| crystal | symmetry | system | expt. | functional | remark | result |
|---|---|---|---|---|---|---|
| cubic CoV | Pm-3m | on the lattice of VRu | - | HSEsol | - | D(E) averaged from about 0.2 eV below to about 0.2 eV above EF 0.235 states/eV per atom; near-EF spin polarization 67.28 %; highest spin magnetic moment among all atomic sites 1.891 Bohr magnetons |
| Tl2BaSn2Te4 | C2/m | -3% uniaxial strain along [010] | - | PBEsol | - | strain energy Es 3.996 meV per atom; uniaxial stress (+ tensile, − compressive) -1.259 GPa |
| orthorhombic RbCsSbF5 | Amm2 | - | - | HSE06+BSE | - | EB of the lowest-lying direct exciton 1.576 eV; photon energy of the first optically allowed exciton resonance 4.602 eV; RI at 589 nm (incl. excitons) 1.662 |
| rhombohedral SnPb3STe3 | R3m | -2% uniaxial strain along [0001] | - | HSE06 | - | lowest q = 0 optical phonon frequency ν_opt (minus sign if imaginary) -28.54 cm^-1 |
| rhombohedral Ba4As2HBr | R-3m | +3% biaxial strain in the (0001) plane, other dimensions held | - | DSH | - | calculated bandgap 2.69 eV |
| orthorhombic Mg2GeO4 | Imma | +2% uniaxial strain along [001] | unstrained Mg2GeO4 (Fd-3m): highest zone-centre phonon 777 cm⁻¹ (powder, Raman) | PET-OMat-S (machine-learned potential) | without LO-TO splitting | highest phonon wavenumber at q = 0 (without LO–TO splitting) 746 cm^-1 |
| Rb3K3Hg3Te2Se | Imm2 | at 1 GPa | - | PBEsol | without LO-TO splitting | highest phonon wavenumber at q = 0 (without LO–TO splitting) 125 cm^-1 |
| orthorhombic Fe2Ir2CaSrGe4 | C222 | - | - | HSE06 | - | heat of formation -0.49 eV atom⁻¹ |
| cubic RhRuTi2 | Fm-3m | - | - | SG4 | - | heat of formation -0.72 eV atom⁻¹ |
| triclinic Sn3Pt4SiS4 | P1 | - | - | PBEsol | - | bulk modulus B 138 GPa |
| tetragonal GaHg2AgTe4 | I-42m | +1.2% biaxial strain in the (001) plane | - | r²SCAN | - | strain energy Es 1.227 meV per atom; ⟨σ∥⟩ (tension positive) 0.485 GPa |
| W2Co3Cu | R-3m | - | - | PBEsol+DMFT | - | largest paramagnetic-state d-shell local moment at long times 0.341 Bohr magnetons; largest instantaneous d-shell moment m_inst 1.500 Bohr magnetons; QP mass enhancement 1.397 |
| TiNbPt6 | P4/mmm | - | - | PBEsol | - | elastic stiffness coefficient c33 387.3 GPa; elastic stiffness coefficient c44 127.5 GPa; ν_VRH 0.324; isotropic aggregate VP 4.818 km s⁻¹; S-wave velocity of the polycrystalline material 2.460 km s⁻¹; Debye characteristic temperature from elastic data 331.7 K |
| AlTaO4 | C2/m | on the lattice of GaTaO4 | - | r²SCAN | - | mean nearest-neighbour (NN) spacing 1.893 Å; average distance from the Al site to its 6 nearest neighbors 1.958 Å |
| hexagonal Mg3BN3 | P63/m | - | - | WC | - | heat of formation -1.11 eV atom⁻¹ |
| orthorhombic ordered Mg0.5Zn0.5O | Pmmn | - | - | PBEsol | - | average volume per atom 9.5 Å³ per atom |
| Hg2SeTe | R3m | +4.5% biaxial strain in the (11-20) plane | - | Stillinger-Weber (force field) | - | lowest q = 0 optical phonon frequency ν_opt (minus sign if imaginary) 27.08 cm^-1 |
| rock-salt MgSe | Fm-3m | -4.5% uniaxial strain along [111] | unstrained MgSe (rock salt, Fm-3m): electronic permittivity 5.9, refractive index 2.44 (at 589 nm) | PBEsol | - | lowest q = 0 optical phonon frequency ν_opt (minus sign if imaginary) 199.1 cm^-1; direction-averaged optical dielectric constant 6.651; direction-averaged n(0) 2.579; optical birefringence (extraordinary minus ordinary) -0.009 |
| cubic Mo5V3 | Im-3m | - | - | LDA | - | ν_VRH 0.329; isotropic aggregate VP 6.551 km s⁻¹; S-wave velocity of the polycrystalline material 3.305 km s⁻¹; Debye characteristic temperature from elastic data 457.5 K |
| tetragonal Pd3Hf5 | P4/mmm | on the lattice of Hf5Ni3 | - | SCAN | - | D(E) averaged from about 0.2 eV below to about 0.2 eV above EF 0.674 states/eV per atom |
| 1T-TiSe2 | - | +2.4% uniaxial strain along [1-100] | - | vdW-DF3-opt1 | - | D(E) averaged from about 0.2 eV below to about 0.2 eV above EF 0.334 states/eV per atom; average vF 3.632 10⁵ m/s; strain energy Es 3.725 meV per atom; uniaxial stress (+ tensile, − compressive) 2.491 GPa |
| MgHfPdIn | F-43m | - | - | OFR2 | - | average volume per atom 18.6 Å³ per atom |
| tetragonal AlGaScN3 | I4mm | - | - | r²SCAN | - | average volume per atom 9.8 Å³ per atom |
| HfMo2Se5Te | Cm | - | - | rVV10 | without LO-TO splitting | highest phonon wavenumber at q = 0 (without LO–TO splitting) 307 cm^-1 |